compound, symmetry, method, theoretical band gap [eV], measured
La3BiO6, P21/c, HSE06, 3.53, -
Zn2TaN3, Cmc21, DD-RSH-CAM with spin-orbit coupling, 4.02, "Zn2TaN3 (alloy, P63mc): band gap 2.4 eV (film, UV-Vis absorption)"